Relaxed structures from a DFT study of Gd on Pb's site in Pb2ZrTiO6 (R3m)

They can include metastable forms and reference structures, such as a clean host or a free molecule. Learned potentials proposed many of the starting structures, and made any amorphous part.

A periodic cell (GdO36Pb11Ti6Zr6, net moment 1 μB), relaxed in HSE06 with forces of up to 0.18 eV/Å left:
60
Lattice="5.7339 -6.621 -4.7477 -2.867 8.2762 -4.7477 5.7339 6.621 4.7477" pbc="T T T"
O 4.115 2.561 -7.608
Ti 2.888 1.642 -6.24
O 1.512 5.924 -5.376
O 5.556 -1.612 -5.294
O 4.284 0.961 -5.261
O 2.69 3.287 -5.299
O 4.397 5.635 -5.307
O 7.224 5.884 -5.336
Pb 2.928 -1.575 -4.781
Pb 0.034 3.33 -4.772
Pb 5.731 3.279 -4.768
Zr 5.775 -0.012 -3.873
Zr 2.889 4.994 -3.874
Zr 8.577 4.978 -3.864
O 3.048 -3.155 -2.894
O 4.049 -0.543 -2.898
O 5.75 1.741 -2.891
O 0.437 1.752 -2.94
O 6.947 4.178 -2.901
O 1.244 4.371 -2.92
O 2.984 6.714 -2.85
O 7.131 8.916 -2.855
O 1.477 8.963 -2.882
O 4.176 9.139 -2.858
O 7.159 -1.018 -2.829
O 4.127 3.772 -2.84
O 8.676 6.694 -2.846
Pb 5.791 6.788 -2.458
Pb 5.738 -3.333 -2.408
Gd 2.986 1.599 -2.359
Pb 8.651 1.735 -2.402
Pb 0.113 6.58 -2.434
Ti 0.037 3.321 -1.564
Ti 2.844 -1.664 -1.482
Ti 8.592 -1.627 -1.47
Ti 5.728 3.316 -1.49
Ti 2.891 8.302 -1.487
O 2.789 0.013 -0.601
O 4.39 2.296 -0.595
O 1.672 2.517 -0.642
O 7.194 2.553 -0.587
O 5.559 4.912 -0.551
O 7.233 7.314 -0.58
O 1.475 7.387 -0.569
O 2.729 9.948 -0.599
O 8.468 -0.076 -0.496
O 10.074 2.219 -0.549
O 4.351 7.59 -0.537
O 4.388 12.335 -0.537
Pb 5.733 0.051 -0.016
Pb 11.414 0.069 -0.043
Pb 2.885 4.922 -0.022
Zr 2.844 1.641 0.88
Zr 8.603 1.707 0.874
Zr 5.747 6.61 0.874
O 3.048 3.411 1.839
O 7.189 5.67 1.89
O 4.165 5.905 1.91
O 4.217 10.494 1.856
Pb 5.645 3.317 2.322

A periodic cell (GdO36Pb11Ti6Zr6, net moment 1 μB), relaxed in DD-RSH-CAM with forces of up to 0.11 eV/Å left:
60
Lattice="5.7339 -6.621 -4.7477 -2.867 8.2762 -4.7477 5.7339 6.621 4.7477" pbc="T T T"
O 4.159 2.482 -7.629
Pb 2.871 4.93 -7.107
Ti 2.887 1.642 -6.256
O 1.459 5.86 -5.379
O 5.649 -1.595 -5.306
O 4.281 0.915 -5.297
O 2.775 3.296 -5.343
O 4.346 5.702 -5.328
O 7.184 5.825 -5.345
Pb 2.915 -1.563 -4.744
Pb 0.021 3.342 -4.738
Pb 5.718 3.27 -4.742
Zr 5.778 -0.01 -3.866
Zr 2.886 4.99 -3.869
Zr 8.569 4.974 -3.856
O 4.088 -0.601 -2.912
O 0.335 1.744 -2.922
O 5.697 1.748 -2.89
O 4.18 3.82 -2.869
O 6.986 4.116 -2.906
O 1.323 4.214 -2.932
O 8.607 6.704 -2.864
O 1.511 8.998 -2.889
O 7.174 8.981 -2.863
O 4.195 9.081 -2.872
O 7.212 -0.945 -2.849
O 2.912 6.707 -2.847
Gd 2.939 1.626 -2.358
Pb 0.101 6.62 -2.377
Pb 5.785 6.753 -2.396
Pb 8.642 1.706 -2.343
Ti 0.034 3.327 -1.56
Ti 2.836 -1.649 -1.488
Ti 8.592 -1.638 -1.477
Ti 5.73 3.292 -1.492
Ti 2.889 8.311 -1.493
O 2.85 0.016 -0.612
O 10.02 2.279 -0.551
O 4.352 2.362 -0.604
O 1.648 2.457 -0.626
O 7.155 2.483 -0.598
O 5.637 4.934 -0.585
O 7.218 7.376 -0.583
O 1.441 7.46 -0.575
O 4.337 7.545 -0.555
O 2.798 9.954 -0.615
O 4.333 12.4 -0.575
O 8.528 -0.06 -0.538
Pb 5.746 0.043 0.024
Pb 11.408 0.072 -0.006
Pb 2.882 4.912 0.02
Zr 2.848 1.642 0.884
Zr 8.607 1.709 0.892
Zr 5.737 6.611 0.873
O 2.962 3.408 1.839
O 8.692 3.469 1.845
O 4.277 10.574 1.825
O 4.203 5.821 1.897
O 7.247 5.756 1.87
Pb 5.658 3.321 2.367
